KSeCN (P21/c): theory against experiment

Highest zone-center phonon (calculated without LO-TO splitting). Calculations give 2106 cm⁻¹ with r2SCAN+rVV10. Experiment gives 2074 cm⁻¹ (powder, Raman).

Density. Calculations give 2.22 g/cm³ with hybrid DFT (HSE06) and 2.57 g/cm³ with r2SCAN+rVV10. Experiment gives 2.347 g/cm³.